Simulation summary

According to r²SCAN, NbSi (Cmmm) has a mean atomic volume of 16 Å³/atom.

According to r²SCAN, SrSn2Sb2 (P-3m1) has a formation energy from the elements of -0.3 eV atom⁻¹.

At the PET-OMat-S (machine-learned potential) level, ZrTi2N3 (P-3m1, no. 164) (under 5 GPa pressure) (remark: without LO-TO splitting) shows a highest Γ-point phonon frequency of 571 cm⁻¹.

According to r²SCAN, ordered Ta0.25Nb0.75As0.5P0.5 (Pmm2, no. 25) (ε = +2.4% along [001], all other strain components zero) has an average nearest-neighbor distance ⟨dNN⟩ of 2.576 angstrom, a shortest Ta–neighbor distance in the first coordination shell of 2.546 angstrom and a maximum first-shell bond length around tantalum of 2.621 angstrom.

At the GGA-PBEsol level, PbMgS2 (R3m, no. 160) (under 3 GPa pressure) (remark: doubtful) shows a mh* (harmonic average over directions) of 0.660 m0.

At the PBE+D3 level, ordered GaSe0.5S0.5 (P-6m2, no. 187) shows a formation energy from the elements of -0.7 eV atom⁻¹.

At the PET-OMat-S (machine-learned potential) level, ordered SrTi0.5Hf0.5O3 (P4/mmm, no. 123) (under 4.5 GPa pressure) shows a mean atomic volume of 13 Å³/atom.

According to GGA-PBE, a 2D slab of CdSn3O4 (remark: doubtful) has an ionization potential of 5.1 eV.

At the mBJ level, Ba3Sn2 (P43212, no. 96) (under uniaxial strain of -1% in the [001] direction) (remark: doubtful: the k-points may have missed a band edge, or a crossing of bands) shows an electron effective mass m* of 1.05 m0.

According to GGA-PBE, Zn3SSe2 (I-4m2) has a theoretical bandgap energy of 1.6 eV.

According to HSE, Ag2ZnSiSe4 (C2, no. 5) (ordered, space group C2) (remark: doubtful: it includes the strain energy of another functional's geometry) has a relative energy vs. I-4 ordering of 100.7 meV/atom.

At the r²SCAN level, In6PAs4Sb (Pm) (+2% biaxial strain in the (001) plane, other dimensions held) shows a strain energy Es of 9.326 meV/atom and an average in-plane stress (tensile positive) of 2.473 GPa.

At the GGA-PBE level, CsSnI2Br (P4/mmm, no. 123) (+1.6% (001) biaxial strain) shows a mean atomic volume of 48 Å³/atom.

According to PET-MAD-S 1.6 (machine-learned potential), rutile GeO2 (P42/mnm) has a mean atomic volume of 9 Å³/atom. Experiment gives GeO2 (P42/mnm) a volume of 9.20 Å³/atom (diffraction).

At the PBE+U level, NaCr2NbO6 (R3) shows a mean atomic volume of 11 Å³/atom.

At the PET-MAD-S 1.6 (machine-learned potential) level, CdSbS2Br (C2/m) (-1.5% uniaxial strain along [100]) shows a mean atomic volume of 25 Å³/atom. Experimentally, unstrained CdSbS2Br (C2/m) has a volume of 24.56 Å³/atom (293 K, diffraction).

According to GGA-PBE, KYIn2Sb2 (Pmm2, no. 25) (under 3 GPa pressure) has a mean atomic volume of 28 Å³/atom.

At the GGA-PBE level, zinc-blende cadmium telluride (F-43m, no. 216) (remark: doubtful) shows a low-frequency dielectric constant of 13. When CdTe (F-43m) is measured, the static permittivity is 10.39 (microwave measurement at 15.95 GHz).

According to GGA-PBE, L10 NiZn (under uniaxial strain of +0.5% in the [110] direction) has an average DOS within approximately ±0.2 eV of the Fermi level of 0.312 states/eV per atom, a strain energy Es of 0.110 meV/atom and a uniaxial stress (tension positive) of 0.510 GPa.

At the GGA-PBE level, NiAuZn2Ge2 (R3m) (on the lattice of PtAuZn2Ge2) shows an average DOS within approximately ±0.2 eV of the Fermi level of 0.378 states/eV per atom.

According to SevenNet-l3i5 (machine-learned potential), TaSbO5 (Pm) (-4.5% biaxial strain in the (001) plane) (remark: doubtful) has a strain energy Es of 60.24 meV/atom and an average in-plane stress (tensile positive) of -13.44 GPa.

At the AM05 level, Ti2NF2Cl (Pmmm, no. 47) (remark: doubtful: it includes the strain energy of another functional's geometry) shows a formation energy from the elements of -2.3 eV atom⁻¹.

According to revPBE, Y2ScBN4 (Cm, no. 8) has an electron effective mass m* of 0.48 m0.

At the GFN1-xTB (tight binding) level, WMoS4 (R3m) (+1% uniaxial strain along [11-20]) (remark: doubtful: it relaxed to a cell whose proportions differ from the given one's by over 8%) shows a mh* (harmonic average over directions) of 0.647 m0, a strain energy Es of 0.850 meV/atom and a uniaxial stress (tension positive) of 1.584 GPa.

At the HSE03 level, ordered Hf0.5Ti0.5NiSn (Pmn21, no. 31) (+1.5% (100) biaxial strain) shows a theoretical bandgap energy of 0.3 eV.

According to GLLB-SC, bismuth tribromide (BiBr3) (P6322, no. 182) (remark: doubtful: the result may have an error that comes from the set-up or the analysis) has an electron effective mass m* of 0.42 m0.

According to GGA-PBEsol, YTaO4 (P21) has a wavenumber of the lowest-lying optical phonon at the Brillouin zone centre (negative if imaginary) of 121.1 cm⁻¹.

At the PW91 level, HfTi2Ta3N6 (Pmm2, no. 25) (under uniaxial strain of +0.75% in the [001] direction) shows an average DOS within approximately ±0.4 eV of the Fermi level of 0.419 states/eV per atom.

At the r²SCAN level, a 2D slab of MoSSe (strained +2% along both in-plane axes) (remark: without LO-TO splitting) shows a highest Γ-point phonon frequency of 417 cm⁻¹.

According to optB88-vdW, CoAgCu6 (P4/mmm) (remark: doubtful: it includes the strain energy of another functional's geometry) has a formation energy from the elements of 0.1 eV atom⁻¹.

According to DFT-LDA, NiPb3P4 (I-42m, no. 121) (-2% (100) biaxial strain) has an average DOS within approximately ±0.2 eV of the Fermi level of 0.174 states/eV per atom, a strain energy Es of 4.964 meV/atom and an average in-plane stress (tensile positive) of -1.754 GPa.

At the GGA-PBEsol level, ordered Sn0.25Ge0.25Si0.5O2 (P1, no. 1) (under uniaxial strain of +1.5% in the [001] direction) (remark: doubtful) shows a mh* (harmonic average over directions) of 5.096 m0.